DFT results

Q: What does r²SCAN give for Fe₂Ni₉Sb (P-3m1)?
A: The largest local moment is 3.26 μ_B, the saturation magnetisation μ_0M_s is 0.98 T, the unsigned degree of spin polarisation at EF is 51 % and the min(E_non-FM) − EFM is 17 meV per magnetic atom.

Task: estimate the r²SCAN+U result for CeMnTeO₆ (P-31c).
Answer: largest local moment 4.08 μ_B, saturation magnetisation μ_0M_s 0.49 T and min(E_non-FM) − EFM 12 meV per magnetic atom

Task: estimate the r²SCAN result for perovskite KVF3 (Pm-3m).
Answer: largest local moment 2.24 μ_B, saturation magnetisation μ_0M_s 0.00 T and min(E_non-FM) − EFM -47 meV per magnetic atom

Task: estimate the r²SCAN result for NbNi15Al4 (P4/mmm) (remark: the magnetic order is undecided).
Answer: largest local moment 0.40 μ_B, saturation magnetisation μ_0M_s 0.14 T, unsigned degree of spin polarisation at EF 64 % and min(E_non-FM) − EFM 0.0 meV per magnetic atom

Task: estimate the GGA-PBEsol result for Co₂Ni₃ (I4/mmm).
Answer: largest local moment 1.71 μ_B, saturation magnetisation μ_0M_s 1.18 T, unsigned degree of spin polarisation at EF 67 % and min(E_non-FM) − EFM 19 meV per magnetic atom
Measurements on Ni0.6Co0.4 (alloy, fcc, Fm-3m) find a saturation magnetisation of 1.16 T.

Task: estimate the r²SCAN result for NdScSb (I4/mmm) (remark: 4f moments left out).
Answer: largest local moment 0.53 μ_B, saturation magnetisation μ_0M_s 0.00 T, unsigned degree of spin polarisation at EF 0.00 % and min(E_non-FM) − EFM -9 meV per magnetic atom

Task: estimate the r²SCAN result for TlV₂Cl₈ (C2/m) (remark: the magnetic order is undecided).
Answer: largest local moment 1.28 μ_B, saturation magnetisation μ_0M_s 0.10 T, unsigned degree of spin polarisation at EF 100 % and min(E_non-FM) − EFM 2 meV per magnetic atom

Task: estimate the r²SCAN+U result for Ba₃Mo₂O₈ (C2).
Answer: largest local moment 0.42 μ_B, saturation magnetisation μ_0M_s 0.00 T and min(E_non-FM) − EFM -1 meV per magnetic atom

Task: estimate the HSE result for gadolinium zirconate pyrochlore.
Answer: largest local moment 6.87 μ_B, saturation magnetisation μ_0M_s 0.00 T and min(E_non-FM) − EFM -1 meV per magnetic atom

Task: estimate the r²SCAN result for Sm₃NiSi₂ (Pnma) (remark: 4f moments left out; the magnetic order is undecided).
Answer: largest local moment 0.10 μ_B, saturation magnetisation μ_0M_s 0.08 T and unsigned degree of spin polarisation at EF 43 %

Q: What does HSE give for ZrTaO₄ (P2₁/c)?
A: The largest local moment is 0.35 μ_B, the saturation magnetisation μ_0M_s is 0.00 T and the min(E_non-FM) − EFM is -20 meV per magnetic atom.

Q: What does r²SCAN give for MnFe₄Si₃ (Im-3m)?
A: The largest local moment is 2.76 μ_B, the saturation magnetisation μ_0M_s is 0.42 T, the unsigned degree of spin polarisation at EF is 100 % and the min(E_non-FM) − EFM is 61 meV per magnetic atom.
Experiment gives MnFe4Si3 (alloy, P63/mcm) a saturation moment per atom of 0.9523 μB (20 K, vibrating-sample magnetometry).

Task: estimate the r²SCAN result for Zn₂CoTa₂O₈ (C2/c) (remark: the magnetic order is undecided).
Answer: largest local moment 2.57 μ_B, saturation magnetisation μ_0M_s 0.24 T and min(E_non-FM) − EFM 0.0 meV per magnetic atom

Q: What does r²SCAN+rVV10 give for cubic perovskite rubidium trifluoromanganate?
A: The largest local moment is 4.20 μ_B, the saturation magnetisation μ_0M_s is 0.00 T and the min(E_non-FM) − EFM is -49 meV per magnetic atom.

Q: What does r²SCAN give for Ca4ReN4 (P-1)?
A: The largest local moment is 0.16 μ_B, the saturation magnetisation μ_0M_s is 0.00 T and the min(E_non-FM) − EFM is -24 meV per magnetic atom.

Q: What does r²SCAN+U give for Cu₅(SeO₃)₄Cl₂ (P2₁/c)?
A: The largest local moment is 0.73 μ_B, the saturation magnetisation μ_0M_s is 0.00 T and the min(E_non-FM) − EFM is -15 meV per magnetic atom.

Q: What does r²SCAN give for MnCo3Ge2 (P-3m1)?
A: The largest local moment is 3.34 μ_B, the saturation magnetisation μ_0M_s is 1.03 T, the unsigned degree of spin polarisation at EF is 48 % and the min(E_non-FM) − EFM is 17 meV per magnetic atom.

Task: estimate the r²SCAN result for ordered GdI₀.₅Cl₂.₅ (Amm2) (remark: the magnetic order is undecided).
Answer: largest local moment 6.98 μ_B, saturation magnetisation μ_0M_s 0.71 T and min(E_non-FM) − EFM 0.0 meV per magnetic atom

Q: What does r²SCAN+U give for clinopyroxene CaNiGe₂O₆?
A: The largest local moment is 1.72 μ_B, the saturation magnetisation μ_0M_s is 0.00 T and the min(E_non-FM) − EFM is -3 meV per magnetic atom.
As measured, it has an ordered moment of 2.09 μB (for Ni, 1.4 K, neutron powder diffraction).

Task: estimate the r²SCAN+U result for NiTeO₄ (P2/c).
Answer: largest local moment 1.71 μ_B, saturation magnetisation μ_0M_s 0.00 T and min(E_non-FM) − EFM -9 meV per magnetic atom

Task: estimate the r²SCAN result for Zr₄TiSiSb₂ (I4/mcm) (remark: the magnetic order is undecided).
Answer: largest local moment 0.15 μ_B, saturation magnetisation μ_0M_s 0.00 T, unsigned degree of spin polarisation at EF 0.00 % and min(E_non-FM) − EFM 0.0 meV per magnetic atom

Q: What does r²SCAN+U give for NiVO₄ (C2/c) (remark: the magnetic order is undecided)?
A: The largest local moment is 1.07 μ_B, the saturation magnetisation μ_0M_s is 0.17 T and the min(E_non-FM) − EFM is 1 meV per magnetic atom.

Task: estimate the r²SCAN result for Mn6FeRh (P4/mmm).
Answer: largest local moment 3.85 μ_B, saturation magnetisation μ_0M_s 0.95 T, unsigned degree of spin polarisation at EF 61 % and min(E_non-FM) − EFM -238 meV per magnetic atom

Q: What does r²SCAN give for ThCo₂Ga₃ (P6/mmm)?
A: The largest local moment is 0.93 μ_B, the saturation magnetisation μ_0M_s is 0.21 T, the unsigned degree of spin polarisation at EF is 31 % and the min(E_non-FM) − EFM is 12 meV per magnetic atom.

Q: What does r²SCAN give for Ca₈MnFe₂N₈ (C2/m)?
A: The largest local moment is 3.22 μ_B, the saturation magnetisation μ_0M_s is 0.04 T, the unsigned degree of spin polarisation at EF is 100 % and the min(E_non-FM) − EFM is -59 meV per magnetic atom.

Q: What does r²SCAN give for Ti₃InO (Pm-3m) (remark: the magnetic order is undecided)?
A: The largest local moment is 0.62 μ_B, the saturation magnetisation μ_0M_s is 0.49 T, the unsigned degree of spin polarisation at EF is 15 % and the min(E_non-FM) − EFM is 4 meV per magnetic atom.

Task: estimate the r²SCAN result for MnRhAl₂ (P4/mmm).
Answer: largest local moment 2.89 μ_B, saturation magnetisation μ_0M_s 0.56 T, unsigned degree of spin polarisation at EF 14 % and min(E_non-FM) − EFM 25 meV per magnetic atom

Task: estimate the r²SCAN result for Y₃Co₄ (Immm).
Answer: largest local moment 1.54 μ_B, saturation magnetisation μ_0M_s 0.00 T, unsigned degree of spin polarisation at EF 0.00 % and min(E_non-FM) − EFM -49 meV per magnetic atom

Q: What does r²SCAN+U give for MgCoTi(AsO₄)₃ (R3c)?
A: The largest local moment is 3.03 μ_B, the saturation magnetisation μ_0M_s is 0.00 T and the min(E_non-FM) − EFM is -28 meV per magnetic atom.

Q: What does r²SCAN+rVV10 give for Ti3NbO8 (P2/m) (remark: the magnetic order is undecided)?
A: The largest local moment is 0.11 μ_B, the saturation magnetisation μ_0M_s is 0.04 T, the unsigned degree of spin polarisation at EF is 61 % and the min(E_non-FM) − EFM is 1 meV per magnetic atom.

Task: estimate the r²SCAN+U result for NbV₃O₈ (Amm2).
Answer: largest local moment 1.43 μ_B, saturation magnetisation μ_0M_s 0.37 T and min(E_non-FM) − EFM 7 meV per magnetic atom

Q: What does r²SCAN+U give for Cu3Mo2O8(OH)2 (P-1) (remark: the magnetic order is undecided)?
A: The largest local moment is 0.75 μ_B, the saturation magnetisation μ_0M_s is 0.17 T and the min(E_non-FM) − EFM is 0.0 meV per magnetic atom.